Calculated properties

We ran PBEsol on TiZrSi4 (C2/m) ((100) plane strained biaxially by +0.8%) and found that its density of states within about 0.4 eV of the Fermi energy is 0.278 states/eV per atom, its ΔE vs. the undeformed cell is 1.920 meV per atom and its average in-plane stress (σ_xx + σ_yy)/2 (tensile > 0) is 2.574 GPa.
Experiment gives BiSBr (Pnma) a smallest direct gap of 2.03 eV (film, photothermal deflection spectroscopy). When demicheleite-(Br) (bismuth sulfide bromide) ((100) plane strained biaxially by -3%) is calculated with r2SCAN+D4, the calculated E_g (direct) is 2.469 eV.
When AuLuGe (P63mc) is calculated with LDA (remark: doubtful), the density of states within about 0.2 eV of the Fermi energy is 0.141 states/eV per atom.
When Ti2SrPbO6 (Amm2) (at the lattice parameters of BaSrTi2O6) is calculated with PBEsol, the electron band mass is 0.74 m0.
When HfSe2 (Pa-3) is calculated with PET-MAD-S 1.6+D3(BJ) (machine-learned potential), the isotropic shear modulus μ (Hill approximation) is 41.47 GPa, the VRH-averaged elastic modulus E is 109.5 GPa and the energy relative to the 1T phase is 267.9 meV per atom.
In experiments on unstrained K2NaAlF6 (Fm-3m), the highest zone-centre phonon is 590 cm⁻¹ (infrared band). We ran r2SCAN on elpasolite dipotassium sodium aluminum hexafluoride ((111) biaxial strain, ε_∥ = +2%, ε_⊥ = 0) (remark: without LO-TO splitting) and found that its highest-frequency Γ mode without LO–TO splitting is 572 cm^-1.
When NbVO5 (Cm) (+6.75% shear strain between [010] and [100]) is calculated with PBE+U, the electron band mass is 1.47 m0.
When ZnCd2MgO4 (P3m1) is calculated with PBE0@PBE, the calculated E_g (direct) is 2.142 eV.
We ran r2SCAN+rVV10 on Mo3Nb3Ti2 (Pmm2) ((010) plane strained biaxially by -1.2%) and found that its density of states within about 0.2 eV of the Fermi energy is 1.120 states/eV per atom.
We ran PET-OMAD-S (machine-learned potential) on Ga3InB2N6 (P3m1) and found that its min. optical phonon freq. at Γ (imag. as negative) is 64.36 cm^-1.
We ran PBEsol on Nb2CN (P-3m1) and found that its a-axis length is 3.013 Å, its lattice parameter c is 5.428 Å, its volumetric mass density is 8.241 g cm⁻³, its average nearest-neighbor distance is 2.199 Å, its shortest N nearest-neighbour distance is 2.222 Å and its distance from nitrogen to the furthest atom in its first coordination sphere is 2.222 Å.
We ran PBEsol on MoWGeSi3 (Amm2) ((100) plane strained biaxially by +1%) (remark: doubtful) and found that its density of states within about 0.2 eV of the Fermi energy is 0.118 states/eV per atom.
When Al2Ta7TiC6 (P3m1) ((0001) plane strained biaxially by -0.5%) is calculated with PET-OMAD-S (machine-learned potential), the cell volume per atom is 12.4 Å³/atom.
We ran r2SCAN on La2YScO6 (Amm2) (at 10 GPa) (remark: doubtful) and found that its hole effective mass (harmonic mean over directions) is 1.196 m0.
We ran PBEsol on AuTi2 (I4/mmm) (1.5 GPa) (remark: doubtful) and found that its density of states within about 0.2 eV of the Fermi energy is 0.484 states/eV per atom.
When V2TiHfO8 (Cmm2) ((010) plane strained biaxially by +1%) is calculated with PET-OMat-S (machine-learned potential), the ΔE vs. the undeformed cell is 3.639 meV per atom and the average in-plane stress (σ_xx + σ_yy)/2 (tensile > 0) is 5.234 GPa.